GaAl3P2Sb2 in Cm
functional: PET-OMat-S (machine-learned potential)
average volume per atom: 25 Å³/atom

Mg4MnPd5 in P4/mmm
functional: PBEsol
remark: not the ground state
average volume per atom: 15 Å³/atom

TiCr2NbO8 in C222, at 1.5 GPa
functional: r²SCAN
average volume per atom: 11 Å³/atom

Cu2SnTe3 in Cm, Imm2 order
functional: r²SCAN
average volume per atom: 29 Å³/atom

C10H14MgN4O8 in P-1, at 3 GPa
functional: rVV10
average volume per atom: 8 Å³/atom
lab value: C10H14MgN4O8 (P-1) at ambient pressure: volume = 9.69 Å³/atom (293 K, diffraction)

KTlCdSnS4 in I222
functional: PET-OMat-S+D3(BJ) (machine-learned potential)
average volume per atom: 25 Å³/atom

Si5NbAl2C4 in P3m1
functional: PET-OMAD-S (machine-learned potential)
average volume per atom: 11 Å³/atom

SrMg3SiN4 in Cm
functional: PET-OMat-S (machine-learned potential)
average volume per atom: 13 Å³/atom
lab value: SrMg3SiN4 (I41/a): volume = 12.40 Å³/atom (293 K, diffraction)